First-principles data

crystal  space group  system  functional  remark  calculated VBM–CBM gap [eV]  measured
tetragonal CsNaPb2Br6  P4/mmm  -  HSEsol  -  2.16  -
YScGa6N8  C2/m  -  HSEsol  -  0.93  -
monoclinic Ag5CuSn2  Pm  +1% uniaxial strain along [010]  DFT (PBEsol)  -  0.00  -
rhombohedral sodium bismuth titanate  R3  at 4 GPa  HSEsol  -  3.77  Bi0.5Na0.5TiO3 (rhombohedral perovskite, R3c) at ambient pressure: band gap = 3.3 eV
PbHgSe2  -  freestanding sheet, +1.5% biaxial strain in its plane  WC  doubtful: the gap is so narrow that the bands may be crossed or inverted  0.14  -
Be5S4Te  I-4m2  -  DFT (PBE)  -  1.51  -
InGa5P3As3  Pm  -  HSE06@PBE  -  1.63  -
orthorhombic Ga2PAs  Pmn2_1  -2% biaxial strain in the (001) plane  HSE06@PBE  doubtful: the k-points may have missed a band edge, or a crossing of bands  1.86  unstrained Ga2PAs (alloy, F-43m): band gap = 2.0 eV (300 K)